Simulation summary

r2SCAN run on SrPdGe2 (space group Cmcm) finished: phonon-limited resistivity at 300 K along the best direction = 21.56 μΩ cm, ratio of the highest to the lowest resistivity by direction = 3.37, phonon-limited resistivity at 77 K by Ziman's formula in r2SCAN = 6.49 μΩ cm, rise of the phonon-limited resistivity with temperature at 300 K in r2SCAN = 0.347 % per K, Drude lifetime of the electrons at 300 K in r2SCAN = 6.2 fs, plasma energy in r2SCAN = 4.91 eV
PBEsol run on tetragonal MgHf2RuRh2 (space group P4/mmm, #123) finished: phonon-limited resistivity at 300 K along the best direction = 21.05 μΩ cm, ratio of the highest to the lowest resistivity by direction = 1.08, phonon-limited resistivity at 77 K by Ziman's formula = 3.48 μΩ cm, rise of the phonon-limited resistivity with temperature at 300 K = 0.362 % per K, Drude lifetime of the electrons at 300 K = 44.6 fs, plasma energy in PBEsol = 2.23 eV
PBEsol run on tetragonal TiMoH4 (space group P4/mmm, #123) finished: phonon-limited resistivity at 300 K along the best direction = 15.94 μΩ cm, ratio of the highest to the lowest resistivity by direction = 1.82, phonon-limited resistivity at 77 K by Ziman's formula = 2.19 μΩ cm, rise of the phonon-limited resistivity with temperature at 300 K = 0.39 % per K, Drude lifetime of the electrons at 300 K = 10.1 fs, plasma energy in PBEsol = 5.07 eV
PBEsol run on WCoP2 (space group P63/mmc) finished: phonon-limited resistivity at 300 K along the best direction = 20.11 μΩ cm, ratio of the highest to the lowest resistivity by direction = 1.47, resistivity at 300 K of a square wire 8 nm wide = 28.8 μΩ cm
PBEsol run on ZrGaAl2 (space group I4/mmm) finished: phonon-limited resistivity at 300 K along the best direction = 11.32 μΩ cm, ratio of the highest to the lowest resistivity by direction = 1.11, phonon-limited resistivity at 77 K by Ziman's formula = 1.42 μΩ cm, rise of the phonon-limited resistivity with temperature at 300 K = 0.383 % per K, Drude lifetime of the electrons at 300 K = 18.5 fs, plasma energy in PBEsol = 4.75 eV
PBEsol run on trigonal Nb2C (space group P-3m1, #164) finished: phonon-limited resistivity at 300 K along the best direction = 34.15 μΩ cm, ratio of the highest to the lowest resistivity by direction = 1.05, phonon-limited resistivity at 77 K by Ziman's formula = 4.39 μΩ cm, rise of the phonon-limited resistivity with temperature at 300 K = 0.40 % per K, Drude lifetime of the electrons at 300 K = 13.3 fs, plasma energy in PBEsol = 3.23 eV
PBEsol run on hexagonal Sr2Cu2I (space group P-6m2, #187) finished: phonon-limited resistivity at 300 K along the best direction = 13.18 μΩ cm, ratio of the highest to the lowest resistivity by direction = 134.10, resistivity at 300 K of a square wire 8 nm wide = 23.7 μΩ cm
PBEsol run on trigonal PtTe2 (space group P-3m1, #164) finished: phonon-limited resistivity at 300 K along the best direction = 17.31 μΩ cm, ratio of the highest to the lowest resistivity by direction = 1.21, phonon-limited resistivity at 77 K by Ziman's formula = 3.45 μΩ cm, rise of the phonon-limited resistivity with temperature at 300 K = 0.35 % per K, Drude lifetime of the electrons at 300 K = 11.8 fs, plasma energy in PBEsol = 4.75 eV; vs experiment: plasma energy 3.43 eV (in the basal plane, 10 K, Drude-Lorentz fit to infrared conductivity)
PBEsol run on RbCu2Si (space group R-3m) finished: phonon-limited resistivity at 300 K along the best direction = 12.98 μΩ cm, ratio of the highest to the lowest resistivity by direction = 48.67, phonon-limited resistivity at 77 K by Ziman's formula = 3.76 μΩ cm, rise of the phonon-limited resistivity with temperature at 300 K = 0.35 % per K, Drude lifetime of the electrons at 300 K = 9.7 fs, plasma energy in PBEsol = 5.11 eV
PBEsol run on tetragonal LiPd5Se (space group P4/mmm, #123) finished: phonon-limited resistivity at 300 K along the best direction = 13.07 μΩ cm, ratio of the highest to the lowest resistivity by direction = 1.38, phonon-limited resistivity at 77 K by Ziman's formula = 2.91 μΩ cm, rise of the phonon-limited resistivity with temperature at 300 K = 0.354 % per K, Drude lifetime of the electrons at 300 K = 15.9 fs, plasma energy in PBEsol = 4.39 eV
PBEsol run on tetragonal Nb2MoAu2 (space group I4/mmm, #139) finished: phonon-limited resistivity at 300 K along the best direction = 22.78 μΩ cm, ratio of the highest to the lowest resistivity by direction = 1.64, phonon-limited resistivity at 77 K by Ziman's formula = 4.85 μΩ cm, rise of the phonon-limited resistivity with temperature at 300 K = 0.36 % per K, Drude lifetime of the electrons at 300 K = 11.5 fs, plasma energy in PBEsol = 3.72 eV
PBEsol run on cubic Pd4Cu3In (space group Im-3m, #229) finished: phonon-limited resistivity at 300 K along the best direction = 4.40 μΩ cm, ratio of the highest to the lowest resistivity by direction = 1.00, phonon-limited resistivity at 77 K by Ziman's formula = 0.84 μΩ cm, rise of the phonon-limited resistivity with temperature at 300 K = 0.35 % per K, Drude lifetime of the electrons at 300 K = 54.2 fs, plasma energy in PBEsol = 4.53 eV
PBEsol run on hexagonal Ca2Cu2I (space group P-6m2, #187) finished: phonon-limited resistivity at 300 K along the best direction = 11.82 μΩ cm, ratio of the highest to the lowest resistivity by direction = 74.60, phonon-limited resistivity at 77 K by Ziman's formula = 3.31 μΩ cm, rise of the phonon-limited resistivity with temperature at 300 K = 0.35 % per K, Drude lifetime of the electrons at 300 K = 17.5 fs, plasma energy in PBEsol = 3.99 eV
PBEsol run on cubic MgPdBi (space group F-43m, #216) finished: phonon-limited resistivity at 300 K along the best direction = 10.30 μΩ cm, ratio of the highest to the lowest resistivity by direction = 1.00, phonon-limited resistivity at 77 K by Ziman's formula = 1.96 μΩ cm, rise of the phonon-limited resistivity with temperature at 300 K = 0.35 % per K, Drude lifetime of the electrons at 300 K = 13.7 fs, plasma energy in PBEsol = 5.90 eV
PBEsol run on CsCl-type MgRh finished: phonon-limited resistivity at 300 K along the best direction = 5.09 μΩ cm, ratio of the highest to the lowest resistivity by direction = 1.00, resistivity at 300 K of a square wire 8 nm wide = 13.2 μΩ cm
PBEsol run on tetragonal YIr2Ge2 (space group I4/mmm, #139) finished: phonon-limited resistivity at 300 K along the best direction = 15.50 μΩ cm, ratio of the highest to the lowest resistivity by direction = 2.63, phonon-limited resistivity at 77 K by Ziman's formula = 4.78 μΩ cm, rise of the phonon-limited resistivity with temperature at 300 K = 0.355 % per K, Drude lifetime of the electrons at 300 K = 10.1 fs, plasma energy in PBEsol = 4.29 eV